Simulation summary

| compound | symmetry | system | method | remark | top zone-centre optical mode [cm^-1] | experiment |
|---|---|---|---|---|---|---|
| Co$_6$TaTi | P4/mmm, no. 123 | - | MACE-MPA-0 (machine-learned potential) | without LO-TO splitting | 272 | - |
| S$_2$SeY$_2$ | Immm, no. 71 | - | r²SCAN | without LO-TO splitting | 309 | - |
| SSn$_3$Te$_5$ | P3m1, no. 156 | - | rVV10 | without LO-TO splitting | 160 | - |
| NiAs-type SeTi | - | -1% isotropic strain within the (11-20) plane | HSE06 | without LO-TO splitting | 289 | - |
| S$_5$SeSn$_3$ | P31m, no. 157 | -0.75% isotropic strain within the (0001) plane | r²SCAN+D3(BJ) | without LO-TO splitting | 341 | - |
| MgTe | F-43m, no. 216 | ε_[110] = +2%, uniaxial | GGA-PBEsol | without LO-TO splitting | 238 | unstrained MgTe (phase not stated): zone-centre TO phonon 235 cm⁻¹ (300 K, Raman spectroscopy) |
| AlFe | Imma, no. 74 | under 6 GPa pressure | PET-OMat-S (machine-learned potential) | without LO-TO splitting | 401 | - |
| zinc-blende CuO | - | ε_[110] = +1.2%, uniaxial | HSE06 | without LO-TO splitting | 243 | unstrained CuO (monoclinic (tenorite), C2/c): highest zone-centre phonon 625 cm⁻¹ (powder, 300 K, Raman spectroscopy) |
| CdPb3Sn2S6 | Pm | at 3 GPa | PET-OMat-S (machine-learned potential) | without LO-TO splitting | 247 | - |
| AgAu$_6$Pd | I4/mmm, no. 139 | - | HSE06 | without LO-TO splitting | 161 | - |
| Cl$_4$CsGeRb | I4mm, no. 107 | ε_[110] = +1%, uniaxial | HSE06 | without LO-TO splitting | 211 | - |
| AsNbS | Immm, no. 71 | ε_[001] = +3%, uniaxial | GGA-PBEsol | without LO-TO splitting | 318 | - |
| In2S3 | R-3c | +1% biaxial strain in the (10-10) plane | HSE06 | without LO-TO splitting | 337 | unstrained In2S3 (tetragonal defect spinel, I41/amd): highest zone-centre phonon 367 cm⁻¹ (Raman scattering) |
| CNb$_3$ | Immm, no. 71 | - | SevenNet-0 (machine-learned potential) | without LO-TO splitting | 625 | - |
| InTa$_3$ | P4/mmm, no. 123 | - | HSE06 | without LO-TO splitting | 187 | - |
| ordered CaHg$_{0.5}$Zn$_{0.5}$S$_2$ | R3m, no. 160 | - | r²SCAN | without LO-TO splitting | 347 | - |
| AgW$_5$ | Cmmm, no. 65 | - | EAM (force field) | without LO-TO splitting | 228 | - |
| AgCuNa$_2$Se$_2$ | P-6m2, no. 187 | - | PET-OMat-S (machine-learned potential) | without LO-TO splitting | 198 | - |
| MgO$_3$Si | R32, no. 155 | under 4 GPa pressure | GGA-PBEsol | without LO-TO splitting | 830 | MgO3Si (R-3) at ambient pressure: highest zone-centre phonon 802 cm⁻¹ (powder, 293 K, Raman spectroscopy) |
| A15 PtTi$_3$ | - | - | r²SCAN | without LO-TO splitting | 308 | - |
| D022 Pt$_3$Ta | - | - | EAM (force field) | without LO-TO splitting | 150 | - |
| TaMo7 | I4/mmm | - | GGA-PBEsol | without LO-TO splitting | 247 | - |
| Cl | Cmce, no. 64 | under 2 GPa pressure | rVV10 | without LO-TO splitting | 432 | Cl (Cmce) at ambient pressure: highest zone-centre phonon 539 cm⁻¹ (Raman spectroscopy) |
| Br$_5$ClPb$_2$Zn | Cm, no. 8 | - | PET-OMat-S (machine-learned potential) | without LO-TO splitting | 227 | - |